Computed values

According to PBE+D3+SOC, AsSb (R3m) has a volume per atom of 25.9 Å³/atom. As measured, AsSb (R-3m) has a volume of 25.35 Å³/atom (diffraction).
At the PBE+U level, Li3EuPt3Ni5 (R3m) shows a volume per atom of 15.3 Å³/atom.
According to DFT (PBEsol), InGaO3 (R32) (-2% (0001) biaxial strain) has a volume per atom of 11.0 Å³/atom. Measurements on unstrained InGaO3 (P63/mmc) find a volume of 11.42 Å³/atom (diffraction).
According to r2SCAN+rVV10, tausonite (SrTiO3) has a volume per atom of 11.9 Å³/atom. In the lab, SrTiO3 (Pm-3m) shows a volume of 11.91 Å³/atom (diffraction).